Calculated properties

When rhombohedral antimony tritelluride [R-3m] is calculated with r²SCAN0, the computed minimum vertical gap between the valence and conduction bands is 1.32 eV.
When tetraindium triselenide [Pnnm] is calculated with revPBE+D3, the computed minimum vertical gap between the valence and conduction bands is 0.10 eV. In the lab, it shows a band gap of 0.64 eV (orthorhombic, direct).
We ran HSEsol on sillenite-type Bi12GeO20 and found that its computed minimum vertical gap between the valence and conduction bands is 3.94 eV.
We ran mTASK on Cu2ZnGeSe4 [I-4] (on the r2SCAN structure) and found that its computed minimum vertical gap between the valence and conduction bands is 0.71 eV. Experiment gives Cu2ZnGeSe4 (I-4) a band gap of 1.38 eV (powder, diffuse reflectance).
When LaCsP4O12 [P21] is calculated with HSEsol, the computed minimum vertical gap between the valence and conduction bands is 7.24 eV.
We ran QSGW on alpha-Zn2BaAs2 (on the r2SCAN structure) and found that its computed minimum vertical gap between the valence and conduction bands is 1.15 eV.
When delafossite AgInO2 [R-3m] (on the r2SCAN structure) is calculated with evGW0, the computed minimum vertical gap between the valence and conduction bands is 2.92 eV. Measurements on it find a smallest direct gap of 3.0 eV (3-layer polytype, powder, diffuse reflectance).
When alpha-tetraphosphorus trisulfide is calculated with optB86b-vdW, the computed minimum vertical gap between the valence and conduction bands is 2.33 eV.
When C40 CrSi2 [P6222] is calculated with HSE06, the computed minimum vertical gap between the valence and conduction bands is 1.62 eV. As measured, it has a smallest direct gap of 0.67 eV (optical absorption).
We ran rVV10 on Bi2Fe4O9 [Pbam] and found that its computed minimum vertical gap between the valence and conduction bands is 0.55 eV. When Bi2Fe4O9 (Pbam) is measured, the smallest direct gap is 2.8 eV (film, optical).
We ran r²SCAN0 on vanadyl molybdate [P4/n] (on the r2SCAN+U+rVV10 structure) and found that its computed minimum vertical gap between the valence and conduction bands is 4.48 eV. Measurements on it find an optical gap of 0.9 eV (direct allowed plot, lower of two edges, photoacoustic spectroscopy).
When Tb2Ba3P4S16 [Pbcn] is calculated with HSE06 (remark: 4f levels left out), the computed minimum vertical gap between the valence and conduction bands is 3.45 eV.